formula & space group & method & remark & bulk elastic modulus [GPa] & experiment \\
\hline
CoNiAl$_{12}$ & P$\bar{1}$ & MACE-MPA-0 (machine-learned potential) & - & 92 & - \\
HfZrSiGeO$_8$ & I$\bar{4}$m2 & SevenNet-0 (machine-learned potential) & - & 198 & - \\
SrCa$_3$Au$_2$P$_2$ & Cm & DFT-r2SCAN & - & 38 & - \\
TiMnSb & Pnma & DFT-PBEsol & - & 125 & - \\
AcGaF$_6$ & R$\bar{3}$m & DFT-PBEsol & - & 108 & - \\
CoIn2 & I4/mcm & MACE-MPA-0 (machine-learned potential) & - & 72 & - \\
Cu$_5$Ge & C2/m & DFT-PBEsol & - & 156 & - \\
PbSn3Se4 & Cmmm & SG4 & - & 56 & - \\
TaB2 & I41/amd & PET-MAD-S 1.6 (machine-learned potential) & - & 248 & TaB2 (AlB2-type hexagonal, P6/mmm): bulk modulus = 336.3 GPa (powder, equation of state from high-pressure X-ray diffraction) \\
Pd$_2$AgCu$_3$ & P4/mmm & PET-OMat-S (machine-learned potential) & - & 135 & - \\
Hf3ZrRh2 & P4/mmm & DFT-PBEsol & - & 149 & - \\
Ba$_4$SbTe$_2$Cl & I4/mmm & MACE-MPA-0 (machine-learned potential) & - & 25 & - \\
MgRh$_2$Bi$_4$ & R$\bar{3}$m & DFT-PBEsol & - & 78 & - \\
AgCuSn & F-43m & PET-MAD-S 1.6 (machine-learned potential) & - & 78 & - \\
Mn$_3$Fe$_4$ & I4/mmm & DFT-PBEsol & - & 243 & - \\
Cd$_8$S$_5$SeTe$_2$ & Pmm2 & SevenNet-0 (machine-learned potential) & - & 44 & - \\
MgCo$_3$Al$_2$ & P4/mmm & PET-OMat-S (machine-learned potential) & - & 139 & - \\
Hf$_2$TiIrO$_8$ & Cmm2 & SevenNet-0 (machine-learned potential) & - & 211 & - \\
Mg$_4$IrPtAl$_2$ & P$\bar{6}$m2 & PET-OMat-S (machine-learned potential) & - & 91 & - \\
Zn$_6$SnO$_8$ & Fm$\bar{3}$m & DFT-PBEsol & - & 152 & - \\
MnCo$_5$ & P4/mmm & DFT-PBEsol & doubtful & 239 & - \\
YScAs & P4/nmm & DFT-PBEsol & - & 86 & - \\
Zr$_2$Ta$_3$Ge$_4$ & P2$_1$/c & PET-OMAD-S (machine-learned potential) & - & 159 & - \\
CsNaMg2Bi2 & P4mm & DFT-PBEsol & - & 17 & - \\
rutile HfO$_2$ & - & DFT-HSE06 & doubtful: two programs disagree under PBEsol & 226 & HfO2 (PbCl2 type, Pnma): bulk modulus = 340 GPa \\
In$_2$Al$_5$GaSe$_4$S$_4$ & Cm & PET-OMAD-S+D3(BJ) (machine-learned potential) & - & 40 & - \\
Lu$_3$ScC$_2$F$_4$ & Cm & DFT-PBEsol & - & 99 & - \\
Pd$_8$Zn$_2$Sb & C2/m & PET-OMat-S (machine-learned potential) & - & 141 & - \\
Pd$_2$Au$_8$Ag & C2/m & EAM (force field) & - & 165 & - \\
FrRbK$_2$Br$_2$Cl$_2$ & P2/m & DFT-r2SCAN & - & 15 & - \\
CuSn$_4$ & Ccce & DFT-PBEsol & - & 61 & - \\
Ti2Ni2GaBi & I-42d & SevenNet-l3i5 (machine-learned potential) & - & 109 & - \\